| formula | space group | system | method | calculated band gap [eV] | observed |
|---|---|---|---|---|---|
| Ca2MgO3 | Immm | (001) surface, 4.9 Å film | HSE06 | 2.44 | - |
| K2TlBr3 | Immm | (001) surface, 13.9 Å film | PBEsol | 3.36 | - |
| Ag₆SiGeTe₈ | Pm | - | PBEsol | 0.00 | - |
| Zn₃La₂Ba (1 1 0) | P4/mmm | 10.7 Å slab | optB88-vdW | 0.00 | - |
| In3Al2P3Sb2 | R3m | (11-20) surface, 4.2 Å film | HSEsol | 2.20 | - |
| Sr2Au3Ga6 | P-62m | - | HSE06 | 0.00 | - |
| LiErNiSn | F-43m | - | r²SCAN | 0.20 | - |
| Sn₂GeSiO₈ (1 0 0) | Imm2 | 9.7 Å slab | HSE06 | 3.15 | - |
| Cr₅Mo₄ (1 1 0) | I4/mmm | 6.3 Å slab | HSE06 | 0.00 | - |
| Al₈P₅As₃ | Pm | - | PBEsol+D3(BJ) | 1.24 | - |
| Co6LiZnGa4 | I4/mmm | - | r²SCAN | 0.00 | - |
| AuPdPt₂Mg₄ | R-3m | - | r²SCAN+SOC | 0.00 | - |
| GaSF | R3m | two-dimensional crystal, layer number N = 1 | HISS | 5.34 | - |
| Mg₂SrO₃ | Immm | - | optB88-vdW | 3.49 | - |
| CoSeS (0 0 1) | P2₁3 | 5.6 Å slab | v2-sregTM | 0.47 | - |
| InCuSc (11-20) | P6₃/mmc | 9.0 Å slab | BEEF-vdW | 0.00 | - |
| Ba₃SiO (0 0 1) | Pnma | 7.4 Å slab | HISS | 0.40 | bulk Ba3SiO (orthorhombic inverse perovskite, Pnma): band gap 0.62 eV (ceramic, 300 K, diffuse reflectance) |
| GaInP₂ | P3m1 | - | vdW-DF-cx | 0.65 | GaInP2 (phase not stated): band gap 1.83 eV (p-type layer in tandem cell) |
| AgW₆ (1 0 0) | C2/m | 9.4 Å slab | PBEsol | 0.00 | - |
| Ga₂Si₂O₇ (0 1 0) | P2₁/c | 4.7 Å slab | BEEF-vdW | 2.48 | - |
| Zn₄LuY₃P₄O₄ | Pm | - | HSE06 | 1.96 | - |
| TaHf₂Se₃Te₃ | Cm | - | HISS | 0.00 | - |
| chromium aluminium carbide (11-20) | R-3m | 8.4 Å slab | r²SCAN | 0.00 | bulk Cr2AlC (MAX phase, P63/mmc): band gap 0 eV (a metal, no gap) |
| PtNiCoCr | Pmmm | - | HISS | 0.00 | - |